First-principles data

Within GGA-PBE, perovskite yttrium chromite ((001)-plane biaxial strain: -1%) (remark: not the ground state) is found to have a lattice parameter a of 5.526 Å, a b-axis length of 7.515 Å, a lattice constant c of 5.316 Å, a density of 5.683 g/cm³, a mean NN distance of 2.041 Å and a minimum first-shell coordination distance d<sub>min</sub> of Y of 2.235 Å. In experiments on YCrO3 (orthorhombically distorted perovskite, Pnma), a = 5.243, b = 5.524, c = 7.536 Å (single crystal, Pbnm setting, X-ray diffraction, on the paper's own axes). In experiments on unstrained YCrO3 (Pnma), the density is 5780 kg/m³.